Crystal & Space group & Case & observed & Method & Remark & top zone-centre optical mode [cm⁻¹] \\
\hline
NbMoN & No. 156 & - & - & PET-OMat-S (machine-learned potential) & without LO-TO splitting & 486 \\
AgCu₂Al & No. 164 & - & - & PET-MAD-S 1.6 (machine-learned potential) & without LO-TO splitting & 328 \\
rock salt LaSe & - & - & - & PBEsol & without LO-TO splitting & 188 \\
Zr₂VCN₂ & No. 164 & - & - & SevenNet-0 (machine-learned potential) & without LO-TO splitting & 517 \\
Rb₂Sb₂Al₂O₇ & No. 164 & - & - & PBEsol & without LO-TO splitting & 995 \\
CaF2-type CoSi₂ & - & pressurized to 10 GPa & - & MACE-MPA-0 (machine-learned potential) & without LO-TO splitting & 345 \\
PdB & Pnma & - & - & PBEsol & without LO-TO splitting & 763 \\
BaMg2Sb2 & P-3m1 & - & - & PET-OMAD-S (machine-learned potential) & without LO-TO splitting & 230 \\
zinc blende ZnSe & No. 216 & - & highest zone-centre phonon = 207 cm⁻¹ (zincblende, Raman scattering) & PET-MAD-S 1.6 (machine-learned potential) & without LO-TO splitting & 209 \\
CsCl & No. 194 & - & CsCl (Pm-3m): highest zone-centre phonon = 101 cm⁻¹ (film, far-infrared transmission) & PBEsol & without LO-TO splitting & 108 \\
MgZnO₂ & No. 160 & biaxially strained by +1.5% in the (0001) plane & - & rigid-ion Morse (force field) & without LO-TO splitting & 635 \\
Pd₂ZrSi₂ & No. 139 & - & - & LDA & without LO-TO splitting & 539 \\
Ti & P6/mmm & - & - & GFN1-xTB (tight binding) & without LO-TO splitting & 281 \\
InBNSb & R3m & - & - & PBEsol & without LO-TO splitting & 894 \\
VNbCO & No. 156 & - & - & PBEsol & without LO-TO splitting & 705 \\
KLaO2 & R-3m & - & - & PET-OMAD-S (machine-learned potential) & without LO-TO splitting & 400 \\